Computed values

Cd₂CaSb₂ (P-3m1, No. 164), at 4 GPa by HSE06 hybrid DFT -> calculated lowest direct band-gap energy E_dir 1.023 eV
SnIn₂Te (I-42d, No. 122) by r2SCAN meta-GGA -> lowest optical phonon frequency at Γ (imaginary shown as negative) 35.90 cm^-1, average lattice thermal conductivity at 300 K 4.374 W m⁻¹ K⁻¹, lattice thermal conductivity perpendicular to the c axis at 300 K 4.468 W m⁻¹ K⁻¹, c-axis phonon thermal conductivity κ_ph at T = 300 K 4.186 W m⁻¹ K⁻¹, average lattice thermal conductivity of the isotopically pure crystal at 300 K 4.410 W m⁻¹ K⁻¹
alpha-Ti, -2.4% biaxial strain in the (10-10) plane by HSE06 hybrid DFT (remark: without LO-TO splitting) -> highest phonon wavenumber at q = 0 (without LO–TO splitting) 188 cm^-1
Zn₅Ni₄Ag (P4/mmm, No. 123) by LAK -> DOS near E_F (about ±0.2 eV) 0.326 states/eV per atom
BiCuSr (I4₁md, No. 109) by r2SCAN meta-GGA -> cell parameter a 4.594 Å, cell parameter along the c axis 15.94 Å, density 7.111 g/cm³, mean nearest-neighbor separation 2.937 Å
foordite (Nb₂SnO₆), -3% biaxial strain in the (001) plane by DD-PBE0 -> calculated E_g 2.6 eV [measured: unstrained Nb2SnO6 (C2/c): band gap = 2.4 eV]
Hf3TiN4 (Cmmm) by HISS -> calculated E_g 0.0 eV
PbSr₆O₈ (Fm-3m, No. 225) by DFT (PBEsol) -> G_Hill 50.52 GPa, Young's modulus (Voigt–Reuss–Hill average) 126.9 GPa, elastic tensor component C11 162.7 GPa, elastic tensor component C12 48.72 GPa, elastic tensor component C44 46.61 GPa